With DFT (PBE), we obtain for ZrTaSi2 (Pmmm, orthorhombic) (under 12 GPa pressure) an average DOS within approximately ±0.2 eV of the Fermi level of 0.525 states/eV per atom.
With DFT (PBEsol), we obtain for SnCu3O4 (P3m1) an atomic volume of 12.5 Å³ per atom.
With DFT (PBE), we obtain for CaGaAl2As (P3m1, trigonal) an average DOS within approximately ±0.2 eV of the Fermi level of 0.225 states/eV per atom.
With PET-MAD-S 1.6 (machine-learned potential), we obtain for A15 Ti3Au ((001) biaxial strain, ε = -0.8%) an atomic volume of 16.4 Å³ per atom. As measured, unstrained Ti3Au (Pm-3n) has a volume of 16.54 Å³/atom (diffraction).
Calculations on ordered Sn0.25Si0.75 (P3m1, trigonal) (lattice parameters set to GeSi3 values) with rSCAN yield an average DOS within approximately ±0.2 eV of the Fermi level of 0.071 states/eV per atom.
With DFT (PBEsol), we obtain for SiC (silicon carbide) (P6_3/mmc, hexagonal) a G_VRH of 154.3 GPa, a VRH Young's modulus of 368.4 GPa, a stiffness matrix element C11 of 471.7 GPa, a stiffness matrix element C12 of 92.06 GPa and a stiffness matrix element C13 of 38.15 GPa. Experimentally, SiC (alpha, P63mc) has a shear modulus of 192 GPa (293 K). Experimentally, SiC (hexagonal, P63mc) has a Young's modulus of 400 GPa (single crystal, whisker).
Calculations on ScCoAl (Amm2, orthorhombic) with DFT (PBE) yield a highest spin magnetic moment among all atomic sites of 0.330 Bohr magnetons.
With DFT (PBEsol), we obtain for RuIrGeSi (P4mm, tetragonal) (+1% biaxial (001) strain at constant perpendicular cell length) a lowest zone-centre optic mode frequency (negative when imaginary) of 44.98 cm-1.
Calculations on ordered Ge0.25Si0.75 (P-6m2, hexagonal) ((11-20) biaxial strain, ε = +1.5%) with PET-OMAD-S (machine-learned potential) (remark: without LO-TO splitting) yield a maximum zone-center phonon frequency (no LO-TO splitting) of 481 cm-1. When Ge0.25Si0.75 (diamond-type random alloy, Fd-3m) is measured, the highest zone-centre phonon is 502 cm⁻¹ (film, 300 K, Raman scattering).
With WC, we obtain for Ta2O5 (tantalum pentoxide) (Cm, monoclinic) an atomic volume of 12.6 Å³ per atom. In experiments on Ta2O5 (Pmmm), the volume is 12.73 Å³/atom (diffraction).
With DFT-LDA, we obtain for GaVS2Se2 (Pm, monoclinic) (remark: doubtful: it includes the strain energy of another functional's geometry) an enthalpy of formation of -0.57 eV/atom.
Calculations on PtNiGeSi (Pm) with DFT (PBEsol) yield an atomic volume of 14.0 Å³ per atom.
Calculations on Ca2ScSbO6 (I4/m, tetragonal) (lattice parameters set to Ca2ScVO6 values) with DFT (PBE) yield a calculated band-gap energy of 4.17 eV.
With DFT (PBE), we obtain for SrFe2ZrO6 (P4/mmm) a ρ of 5.973 g/cc, an average nearest-neighbour interatomic distance of 2.027 angstrom, an a-axis lattice constant of 3.769 angstrom, a c lattice constant of 7.564 angstrom and a ⟨dNN⟩ (Zr site, 12-fold coordination) of 2.538 angstrom.
Calculations on ZrTiN2 (P-6m2) with DFT (PBEsol) yield an enthalpy of formation of -1.83 eV/atom.
Calculations on ZnBeSeTe (P3m1, trigonal) with DFT (PBE) yield a ΘD (elastic) of 294.8 K.
Calculations on ordered Hf0.5Ti0.5Si2 (Amm2, orthorhombic) (uniaxial [100] strain of +0.75%) with r2SCAN+rVV10 yield a calculated band-gap energy of 0.00 eV.
Calculations on SrAl2ZrO6 (I-42m) (on the lattice of BaAl2ZrO6) with r2SCAN meta-GGA yield a calculated band-gap energy of 3.20 eV.
Calculations on CaGa2As2 (R-3m, rhombohedral) with PET-OMAD-S (machine-learned potential) yield an atomic volume of 22.6 Å³ per atom.
With DFT (PBEsol), we obtain for LuYOsCu (F-43m, cubic) a stiffness matrix element C44 of 59.33 GPa, a Poisson's ratio (Voigt–Reuss–Hill average) of 0.314, a longitudinal sound speed in the polycrystalline material of 4.028 km/s, a polycrystalline transverse sound velocity of 2.099 km/s and a ΘD (elastic) of 263.2 K.
Calculations on GaAl2Sb2As (P3m1, trigonal) with HSE06 hybrid DFT yield a calculated band-gap energy of 0.65 eV.
With MACE-MPA-0 (machine-learned potential), we obtain for double perovskite Ba2CoWO6 an atomic volume of 14.1 Å³ per atom. In experiments on Ba2CoWO6 (Fm-3m), the volume is 13.33 Å³/atom (diffraction).
With PET-OMAD-S (machine-learned potential), we obtain for NbSiC2 (P6_3mc, hexagonal) (remark: without LO-TO splitting) a maximum zone-center phonon frequency (no LO-TO splitting) of 731 cm-1.
Calculations on ordered Rb0.5K0.5CaF3 (Fm-3m, cubic) with MS2 yield a calculated direct gap Eg,dir of 6.697 eV.